Simulation summary

1. Hg4S2SeTe (P1), P1 order with 50% unlike pairs: PBE volume 30.8 Å³/atom
2. D022 vanadium trialuminide: MACE-MPA-0 (machine-learned potential) energy of formation -0.27 eV/atom; vs measured: formation enthalpy -111 kJ/mol, or -0.288 eV per atom (at 298 K, by calorimetry)